Lattice constant a: theory against experiment

UCu2Ge2 (I4/mmm)
- lab: 4.058 Å (ThCr2Si2 type)
- lab: 4.063 Å (ThCr2Si2 type)
- calculated, GGA-PBEsol: 3.972 Å

TbPd2Sn (Fm-3m)
- lab: 6.736 Å (diffraction)
- calculated, GGA-PBEsol: 6.697 Å

Ti3TlN (Pm-3m)
- lab: 4.191 Å (perovskite)
- calculated, GGA-PBE: 4.212 Å
- calculated, GGA-PBEsol: 4.158 Å
- calculated, r²SCAN: 4.195 Å

epsilon-ZrH2
- lab: 3.506 Å (diffraction)
- lab: 3.495 Å (diffraction)
- calculated, GGA-PBE: 3.534 Å
- calculated, r²SCAN: 3.522 Å
- calculated, GGA-PBEsol: 3.516 Å

moschelite (HgI) (I4/mmm)
- lab: 4.93 Å (HgCl type)
- calculated, r2SCAN+D3(BJ): 4.939 Å

Sr2GaSbO6 (Fm-3m)
- lab: 7.892 Å (cubic)
- calculated, GGA-PBEsol: 7.883 Å
- calculated, r²SCAN: 7.887 Å

LiLuS2 (R-3m)
- lab: 3.813 Å
- calculated, r²SCAN: 3.818 Å
- calculated, GGA-PBEsol: 3.779 Å
- calculated, HSE: 3.826 Å

PrP (Fm-3m)
- lab: 5.86 Å (NaCl type, structure type probable)
- lab: 5.872 Å (NaCl type)
- lab: 5.87 Å (NaCl type, 298 K)
- calculated, GGA-PBE: 5.858 Å